Relaxed structures from a DFT study of Ir on Cd's site in CdS (F-43m)

They can include metastable forms and reference structures, such as a clean host or a free molecule. Learned potentials proposed many of the starting structures, and made any amorphous part.

A periodic cell (Cd26IrS27, charge +1, net moment 2 μB), relaxed in DD-RSH-CAM:
54
Lattice="-8.8163 0 8.8163 0 8.8163 8.8163 -8.8163 8.8163 0" pbc="T T T"
Cd -5.884 5.882 0.047
Cd -2.887 0.027 2.874
Cd -8.745 5.874 2.923
S -4.404 4.403 4.387
S -7.332 7.371 4.384
S -10.263 10.281 4.371
Cd -2.956 2.913 5.84
Cd -5.857 5.904 5.845
Cd -5.928 0.028 5.904
Cd -8.793 2.991 5.856
Cd -11.753 5.921 5.862
Cd -0.071 5.874 5.855
Cd -8.805 8.831 5.865
S -7.343 4.447 7.328
S -10.285 7.371 7.328
S -4.391 7.373 7.32
S -13.246 10.28 7.347
S -7.333 10.291 7.319
S -10.288 13.18 7.321
Cd -2.928 5.877 8.731
Ir -8.811 0.017 8.804
Cd -11.742 2.985 8.813
Cd -5.883 2.985 8.778
Cd -8.814 5.923 8.795
Cd -11.747 8.833 8.803
Cd -5.878 8.831 8.788
Cd -8.811 11.736 8.797
S -10.076 16.231 10.077
S -16.273 10.228 10.171
S -4.377 10.281 10.245
S -10.281 4.449 10.266
S -13.233 7.374 10.274
S -7.342 7.37 10.266
S -10.291 10.294 10.275
S -7.336 13.183 10.275
S -13.214 13.26 10.261
Cd -8.838 2.991 11.738
Cd -11.769 5.906 11.745
Cd -5.877 5.923 11.734
Cd -8.821 8.833 11.727
Cd -14.705 8.852 11.725
Cd -5.854 11.731 11.749
Cd -11.752 11.778 11.73
S -10.292 7.372 13.209
S -13.222 10.311 13.207
S -7.363 10.285 13.223
S -16.162 13.26 13.215
S -10.284 13.26 13.196
S -13.221 16.22 13.207
Cd -11.735 8.854 14.685
Cd -14.694 11.781 14.68
S -10.164 10.223 16.245
S -13.229 13.261 16.153
S -16.37 16.235 16.336

A periodic cell (Cd26IrS27, net moment 3 μB), relaxed in DD-RSH-CAM:
54
Lattice="-8.8163 0 8.8163 0 8.8163 8.8163 -8.8163 8.8163 0" pbc="T T T"
Cd -2.922 0.004 2.922
Cd -5.875 2.945 2.942
Cd -8.818 5.897 2.927
S -4.408 4.412 4.409
S -7.347 7.348 4.408
S -10.283 10.284 4.406
Cd -5.894 0.004 5.894
Cd -8.819 2.923 5.901
Cd -2.942 2.946 5.873
Cd -11.755 5.882 5.878
Cd -5.879 5.887 5.877
Cd -8.817 8.824 5.877
S -7.348 4.406 7.349
S -10.285 7.346 7.348
S -4.407 7.348 7.348
S -13.225 10.284 7.348
S -7.346 10.286 7.347
S -10.286 13.222 7.345
Cd -11.731 2.923 8.814
Cd -5.9 2.924 8.818
Cd -14.706 5.897 8.816
Cd -8.816 5.884 8.816
Cd -2.926 5.897 8.816
Cd -11.754 8.825 8.816
Cd -5.878 8.824 8.817
Cd -8.816 11.765 8.816
Ir -8.814 17.611 8.818
S -16.238 10.209 10.209
S -10.221 16.223 10.222
S -10.282 4.406 10.285
S -13.224 7.348 10.286
S -7.345 7.345 10.287
S -10.284 10.286 10.287
S -4.405 10.284 10.286
S -13.226 13.22 10.278
S -7.345 13.222 10.289
Cd -8.813 2.924 11.732
Cd -14.714 8.829 11.734
Cd -11.754 5.886 11.754
Cd -5.877 5.882 11.755
Cd -8.816 8.824 11.755
Cd -11.757 11.762 11.757
S -10.283 7.348 13.227
S -13.223 10.276 13.226
S -7.347 10.284 13.228
S -16.17 13.22 13.222
S -10.277 13.219 13.229
S -13.223 16.166 13.225
Cd -8.815 5.897 14.706
Cd -11.734 8.829 14.715
Cd -14.691 11.762 14.692
S -10.206 10.207 16.243
S -13.22 13.219 16.173
S -16.226 16.223 16.229

A periodic cell (Cd26IrS27, charge -1, net moment 2 μB), relaxed in DD-RSH-CAM with forces of up to 0.19 eV/Å left:
54
Lattice="-8.8163 0 8.8163 0 8.8163 8.8163 -8.8163 8.8163 0" pbc="T T T"
Cd -2.91 5.822 2.918
Cd -5.844 8.783 2.971
S -4.405 4.379 4.41
S -7.339 7.31 4.436
S -10.28 10.269 4.417
Cd -2.974 8.79 5.843
Cd -5.899 5.822 5.904
Cd -8.807 8.808 5.877
Cd -11.741 11.754 5.891
S -4.43 7.313 7.343
S -7.342 10.286 7.347
S -7.362 4.331 7.363
S -10.276 7.324 7.355
S -13.216 10.269 7.351
S -10.28 13.234 7.351
Ir -8.821 0.297 8.812
Cd -8.817 5.835 8.816
Cd -11.756 8.807 8.823
Cd -5.874 8.809 8.81
Cd -8.815 11.773 8.818
Cd -14.707 11.693 8.873
Cd -11.677 14.787 8.851
S -10.15 16.331 10.153
S -10.268 4.33 10.272
S -13.194 7.309 10.294
S -7.355 7.326 10.277
S -16.132 10.167 10.318
S -10.287 10.286 10.289
S -4.412 10.27 10.285
S -7.347 13.233 10.286
S -13.207 13.251 10.263
Cd -17.574 11.693 11.745
Cd -5.888 11.753 11.745
Cd -8.85 14.788 11.679
Cd -11.699 17.604 11.702
Cd -8.825 8.809 11.757
Cd -11.758 11.787 11.753
Cd -14.688 14.694 11.761
S -10.289 7.314 13.204
S -13.226 10.306 13.223
S -7.35 10.269 13.219
S -16.183 13.251 13.244
S -10.267 13.253 13.203
S -13.225 16.181 13.224
Cd -8.874 11.7 14.698
Cd -14.694 11.787 14.693
Cd -11.764 14.695 14.685
Cd -14.748 17.604 14.748
Cd -17.596 14.788 14.772
S -10.32 10.181 16.126
S -13.244 13.252 16.185
S -16.295 16.332 16.3
Cd -11.747 11.699 17.576
Cd -14.77 14.787 17.6

A periodic cell (Cd26IrS27, charge -3), relaxed in DD-RSH-CAM:
54
Lattice="-8.8163 0 8.8163 0 8.8163 8.8163 -8.8163 8.8163 0" pbc="T T T"
S -4.393 4.447 4.349
S -10.301 10.288 4.349
S -7.359 7.349 4.391
Cd -0.175 5.882 5.747
Cd -2.877 3.015 5.8
Cd -8.84 8.836 5.836
Cd -5.839 5.931 5.861
Cd -6.114 0.242 6.176
S -7.345 4.457 7.288
S -10.312 7.362 7.328
S -4.396 7.384 7.34
S -7.387 10.295 7.343
S -13.097 10.435 7.338
S -10.339 13.265 7.376
Ir -16.458 8.849 8.518
Cd -5.839 3.042 8.786
Cd -8.849 5.846 8.797
Cd -5.88 8.82 8.817
Cd -11.77 8.864 8.797
Cd -8.848 11.797 8.81
Cd -5.923 14.612 8.815
Cd -2.907 6.025 8.9
S -10.411 4.347 10.128
S -13.257 7.351 10.216
S -16.075 10.348 10.204
S -7.408 7.356 10.289
S -10.325 10.327 10.305
S -4.394 10.277 10.256
S -7.397 13.205 10.348
S -13.244 13.33 10.341
S -10.274 16.24 10.341
Cd -8.896 2.893 11.548
Cd -11.731 5.906 11.65
Cd -14.735 8.842 11.696
Cd -5.851 11.731 11.727
Cd -8.857 8.843 11.799
Cd -11.82 11.802 11.809
Cd -8.935 14.722 11.766
Cd -11.839 17.549 11.772
Cd -5.93 5.952 11.86
S -16.282 13.169 13.139
S -10.432 7.432 13.203
S -13.276 10.264 13.206
S -7.389 10.362 13.189
S -10.326 13.22 13.319
S -13.375 16.29 13.37
Cd -14.726 11.791 14.637
Cd -11.89 14.717 14.711
Cd -8.964 11.628 14.852
Cd -11.6 9.203 15.011
S -16.153 15.856 15.997
S -13.242 13.15 16.184
S -9.481 9.798 16.527
Cd -11.562 11.343 17.231

A periodic cell (Cd26IrS27, charge -2, net moment 1 μB), relaxed in DD-RSH-CAM with forces of up to 0.10 eV/Å left:
54
Lattice="-8.8163 0 8.8163 0 8.8163 8.8163 -8.8163 8.8163 0" pbc="T T T"
Cd -2.903 5.799 2.906
Cd -8.76 11.679 2.929
Cd -5.818 8.723 2.988
S -4.403 4.373 4.405
S -7.347 7.278 4.429
S -10.286 10.267 4.422
Cd -2.979 8.73 5.827
Cd -5.904 5.797 5.906
Cd -8.807 8.794 5.867
Cd -11.728 11.766 5.899
S -10.277 7.308 7.344
S -4.425 7.28 7.349
S -13.205 10.266 7.341
S -7.343 10.27 7.344
S -7.36 4.312 7.364
S -10.267 13.256 7.356
Ir -8.806 0.524 8.822
Cd -8.812 5.829 8.812
Cd -11.754 8.793 8.814
Cd -5.867 8.795 8.807
Cd -2.927 11.681 8.759
Cd -8.81 11.769 8.81
Cd -14.699 11.677 8.868
Cd -11.644 14.805 8.882
S -10.125 16.4 10.128
S -10.261 4.314 10.265
S -13.193 7.278 10.275
S -7.344 7.31 10.278
S -10.276 10.269 10.277
S -4.419 10.268 10.287
S -13.193 13.241 10.257
S -7.354 13.256 10.27
S -16.076 10.168 10.369
Cd -8.883 14.803 11.646
Cd -11.75 11.768 11.746
Cd -5.899 11.766 11.728
Cd -11.701 17.6 11.701
Cd -8.815 8.794 11.755
Cd -14.676 14.672 11.763
S -10.273 7.28 13.198
S -13.215 10.286 13.221
S -7.339 10.268 13.207
S -16.182 13.242 13.247
S -10.258 13.239 13.194
S -13.221 16.18 13.221
Cd -8.868 11.679 14.699
Cd -14.688 11.769 14.687
Cd -11.765 14.671 14.674
Cd -14.743 17.599 14.742
Cd -17.557 14.804 14.795
S -10.355 10.168 16.088
S -13.246 13.241 16.183
S -16.315 16.399 16.318
Cd -14.794 14.803 17.558

A periodic cell (Cd26IrS27, charge +1), relaxed in DD-RSH-CAM:
54
Lattice="-8.8163 0 8.8163 0 8.8163 8.8163 -8.8163 8.8163 0" pbc="T T T"
Cd -2.919 0.081 2.925
Cd -2.9 5.759 2.901
Cd -8.769 5.977 2.895
Cd -8.768 11.705 2.967
Cd -5.767 8.698 3.055
S -4.404 4.363 4.412
S -10.254 10.27 4.442
S -7.322 7.302 4.48
Cd -3.049 8.713 5.761
Cd -5.896 0.083 5.891
Cd -5.909 5.759 5.924
Cd -11.758 5.901 5.876
Cd -8.798 8.801 5.918
Cd -11.737 11.762 5.9
Cd -5.898 11.794 5.895
S -4.462 7.311 7.326
S -7.386 4.275 7.388
S -10.272 7.317 7.363
S -13.198 10.27 7.378
S -7.344 10.298 7.351
S -10.27 13.248 7.362
Ir -8.813 0.273 8.816
Cd -8.816 5.837 8.816
Cd -2.887 5.978 8.772
Cd -11.722 8.8 8.832
Cd -5.907 8.803 8.802
Cd -2.964 11.708 8.759
Cd -8.813 11.762 8.818
Cd -14.746 5.979 8.861
Cd -14.677 11.697 8.871
S -10.056 16.456 10.066
S -10.245 4.276 10.247
S -13.162 7.304 10.309
S -7.359 7.32 10.269
S -16.134 9.995 10.327
S -10.285 10.298 10.283
S -4.429 10.273 10.257
S -7.357 13.247 10.277
S -13.194 13.277 10.257
Cd -8.831 8.803 11.716
Cd -11.74 11.793 11.731
Cd -5.889 11.764 11.738
Cd -5.876 5.902 11.754
S -10.307 7.31 13.159
S -13.229 10.339 13.22
S -7.375 10.274 13.194
S -10.266 13.279 13.187
S -13.225 16.211 13.225
S -16.187 13.28 13.258
Cd -8.866 5.977 14.738
Cd -8.867 11.711 14.661
S -10.317 10.01 16.125
S -13.261 13.281 16.186
S -16.389 16.455 16.384

A periodic cell (Cd26IrS27, charge +2, atomic moments summing to 0.7 μB), relaxed in r2SCAN with forces of up to 0.16 eV/Å left:
54
Lattice="-8.8163 0 8.8163 0 8.8163 8.8163 -8.8163 8.8163 0" pbc="T T T"
Cd -2.962 2.944 0.027
Cd -5.861 5.9 0.048
Cd -5.88 2.982 2.939
Cd -2.969 0.077 2.968
Cd -0.032 2.942 2.96
Cd -8.775 5.901 2.958
Cd -5.825 8.747 2.992
S -4.408 4.429 4.409
S -7.355 7.356 4.441
S -10.282 10.288 4.427
Cd -2.995 8.755 5.822
Cd -5.857 0.082 5.857
Cd -8.794 2.949 5.854
Cd -2.939 2.986 5.879
Cd -11.746 5.893 5.895
Cd -5.894 5.866 5.897
Cd -0.046 5.9 5.863
Cd -8.82 8.837 5.914
Cd -5.891 11.758 5.889
S -10.286 7.346 7.349
S -7.375 4.375 7.375
S -4.434 7.361 7.359
S -13.209 10.291 7.356
S -7.354 10.303 7.355
S -10.276 13.25 7.361
Ir -8.818 0.052 8.82
Cd -5.861 2.944 8.789
Cd -8.819 5.911 8.817
Cd -2.958 5.901 8.775
Cd -11.719 8.839 8.814
Cd -5.917 8.837 8.819
Cd -8.818 11.764 8.817
S -10.114 16.374 10.122
S -16.262 10.064 10.194
S -10.26 4.373 10.26
S -7.349 7.346 10.288
S -13.192 7.357 10.279
S -10.28 10.305 10.282
S -4.423 10.287 10.281
S -13.218 13.238 10.282
S -7.358 13.248 10.279
Cd -11.735 5.866 11.739
Cd -5.898 5.893 11.745
Cd -8.816 8.839 11.72
Cd -11.746 11.76 11.744
S -10.275 7.36 13.201
S -13.229 10.305 13.222
S -7.355 10.29 13.213
S -16.173 13.234 13.237
S -10.285 13.241 13.214
S -13.229 16.169 13.229
S -13.239 13.237 16.172
S -10.193 10.076 16.253
S -16.334 16.374 16.34
